BaMgIn (space group P4/nmm); DFT (r2SCAN); reflectivity at 450 nm 46 %; reflectivity at 550 nm 54 %; reflectivity at 633 nm 51 %; reflectivity at 650 nm 51 %
Mg3Zr2TaN6 (space group C2/m); DFT (r2SCAN); average volume per atom 11.1 Å³ per atom
SrCaZnP2 (space group Cmc2_1); hybrid DFT (HSE06); calculated Eg 1.55 eV
Sc2WB6 (space group P6/mmm); DFT (r2SCAN); Re εr at 633 nm wavelength 0.18; imaginary part of the dielectric constant at a wavelength of 633 nm 21
La2Ag6Al9 (space group P6/mmm); DFT (r2SCAN); bare Drude plasma energy 3.65 eV; minimum Drude plasma frequency over polarization directions 3.59 eV; ħω of the lowest plasmon 12.22 eV; −ε′/ε″ (633 nm) 0.26; total solar absorptance of an opaque surface 37 %; T_vis of a 10 nm film 23 %
Zr6SnSb (space group Amm2); DFT (r2SCAN); Drude plasma frequency 2.81 eV; Fermi velocity vF (rms) 3.12 ×10⁵ m/s; bulk resistivity × electron mean free path 20.9 ×10⁻¹⁶ Ω m²; min. plasma freq. 2.36 eV; ωp,max 3.08 eV; ρλ along the most favorable axis 18.5 ×10⁻¹⁶ Ω m²
VWIr6 (space group P-6m2); DFT (r2SCAN); reflectivity at 450 nm 65 %; reflectivity at 550 nm 61 %; reflectivity at 633 nm 60 %; reflectivity at 650 nm 60 %
cobalt dioxide (space group C2/m); r²SCAN+U+rVV10; distance to the convex hull 200 meV atom⁻¹; ρ_calc 5.07 g/cm^3
Na3Pa3UN8 (space group R-3m); r²SCAN+SOC; energy separation of the spin-split valence bands 0.00 meV; valence-band spin-splitting strength αv 0.00 eV Å; SOC-induced conduction-band spin splitting 0.00 meV; SOC-induced spin-splitting parameter α (conduction band) 0.00 eV Å
CaIrAl2 (space group Pnma); DFT (r2SCAN); formation energy per atom -0.79 eV per atom
Ca2Al3Ge (space group Pmm2); DFT (r2SCAN); elastic stiffness constant C11 130 GPa; elastic stiffness constant C12 24.4 GPa; elastic stiffness constant C13 41.8 GPa; elastic stiffness constant C22 49.3 GPa; elastic stiffness constant C23 21.4 GPa; elastic stiffness constant C33 142 GPa
Pa2O4F (space group R-3m); DFT (r2SCAN); Pa 6d electron count per atom (filled states) 1.4; centroid of the occupied Pa 6d PDOS (EF = 0) -6.79 eV; Pa 5f electron count per atom (filled states) 1.6; centroid of the occupied Pa 5f PDOS (EF = 0) -3.89 eV; O 2p electron count per atom (filled states) 4.6; centroid of the occupied O 2p PDOS (EF = 0) -5.53 eV
beta-silicon tetrabromide; r²SCAN+rVV10; average volume per atom 32.8 Å³ per atom [measured: volume 33.91 Å³/atom (147 K, diffraction)]
Rb3AcF7 (space group Cm); DFT (r2SCAN); Ac–F nearest-neighbor distance 2.41 Å; Rb–F nearest-neighbor distance 2.75 Å
Ag4GeTe4 (space group Cmcm); r²SCAN+rVV10; mean Bader effective charge QB of Ag 0.17 e; mean Bader effective charge QB of Ge 0.45 e; mean Bader effective charge QB of Te -0.28 e
Ag2ZnSiO4 (space group I-4); r²SCAN shifted to the HSE06 gap; calculated energy difference ΔE (absorption onset minus band gap) 0.50 eV; E_onset (direct absorption, α = 10/μm) 4.80 eV; direct absorption coefficient at 589 nm 0.00 per μm; η_max of an ideal 0.5 μm thick solar cell (direct transitions only) 8.4 %
Cs2ThI4Br2 (space group C2/m); r²SCAN+rVV10; calculated Eg 3.63 eV
RbNa2Pu2O7 (space group Cmcm); DFT (r2SCAN); calculated Eg 0.63 eV
TlNdSe2 (space group R-3m); r²SCAN+rVV10; Tl 6s electron count per atom (filled states) 1.9; VBM-referenced center of mass of the occupied Tl 6s partial DOS -4.82 eV; Tl 6p electron count per atom (filled states) 0.9; Nd 5d electron count per atom (filled states) 1.8; Se 4p electron count per atom (filled states) 4.6; VBM-referenced center of mass of the occupied Se 4p partial DOS -2.48 eV
Na2YbP2O7 (space group P-1); DFT (r2SCAN); average volume of sodium atoms by Bader partitioning 8.9 Å3; average volume of ytterbium atoms by Bader partitioning 15.5 Å3; average volume of phosphorus atoms by Bader partitioning 2.9 Å3; average volume of oxygen atoms by Bader partitioning 17.0 Å3
Rb2Se2 (space group P-62m); r²SCAN+rVV10 shifted to the HSE06 gap; refractive index at 589 nm (E ⊥ c) 1.83; index of refraction along c at a wavelength of 589 nm 2.20
Ti2GeSi (space group Amm2); DFT (r2SCAN); density of states at the Fermi energy 0.31 per eV per atom
Ca4LaS5 (space group I4/mmm); DFT (r2SCAN); T_vis of a 10 nm film 90 %; width of the hyperbolic frequency range 0.51 eV; mean interband ε″ (800–2500 nm) 3.0
BaSr3As3 (space group P2_13); r²SCAN+rVV10; Ba 5d PDOS at EF (states/eV/Ba atom) 0.28; Sr 4d PDOS at EF (states/eV/Sr atom) 0.34; As 4s PDOS at EF (states/eV/As atom) 0.008; As 4p PDOS at EF (states/eV/As atom) 1.79